DFT results

* Er2RhGa3 in Cm, monoclinic: r²SCAN+rVV10 atomic volume 18.8 A^3/atom
* NaAgTe in F-43m, cubic, no spin: r²SCAN+rVV10 atomic volume 25.0 A^3/atom
* pyrochlore Gd2Mo2O7: r²SCANh atomic volume 12.6 A^3/atom
* Rh3Al4 in R-3m, rhombohedral: r²SCAN atomic volume 14.6 A^3/atom
* Y6Ir2O in C2/m: r²SCAN atomic volume 23.7 A^3/atom
* AgZnGaS3 in C2221, orthorhombic: HSE atomic volume 21.1 A^3/atom
* Sc5Tl4 in P63/mcm, hexagonal: r²SCAN atomic volume 23.3 A^3/atom
* NbSeS in Pnma, orthorhombic: r²SCAN+D4 atomic volume 21.4 A^3/atom
* Y2Hf2N3 in C2/m, monoclinic: r²SCAN+rVV10 atomic volume 15.0 A^3/atom
* ScInTe3 in P3m1: r²SCAN+rVV10 atomic volume 33.3 A^3/atom
* D03 LaMg3, no spin: r²SCAN+rVV10 atomic volume 26.1 A^3/atom [measured: LaMg3 (Fm-3m): volume 26.16 Å³/atom (diffraction)]
* CuVO3 in C2/c: r²SCAN+U atomic volume 12.2 A^3/atom